DFT results

PET-OMAD-S (machine-learned potential) gives PtAu in P4/mmm a cell volume per atom of 15.9 Å³ per atom. PBEsol gives orthorhombic ordered Sn0.5Si0.5O2 in Cmmm, No. 65 a cell volume per atom of 9.9 Å³ per atom. WC predicts that cubic lithium barium fluoride (LiBaF3) in Pm-3m, No. 221 (+3% uniaxial deformation along [001]) has a cell volume per atom of 12.8 Å³ per atom. PBEsol predicts that trigonal NiCuGa in P3m1, No. 156 has a cell volume per atom of 12.1 Å³ per atom. PBEsol gives NiAs-type IrSn a cell volume per atom of 19.2 Å³ per atom. As measured, IrSn (P63/mmc) has a volume of 19.05 Å³/atom (diffraction). PBE predicts that pyrite-type rhodium disulfide has a cell volume per atom of 16.1 Å³ per atom. Measurements on it find a volume of 14.52 Å³/atom (diffraction). PW91 predicts that tetragonal ordered In0.5Ga0.5N in P-4m2, No. 115 (-1.2% uniaxial deformation along [001]) has a cell volume per atom of 13.8 Å³ per atom. LDA predicts that trigonal CaMg2Bi2 in P-3m1, No. 164 (2 GPa) has a cell volume per atom of 27.2 Å³ per atom. In experiments on CaMg2Bi2 (P-3m1) at ambient pressure, the volume is 29.76 Å³/atom (diffraction).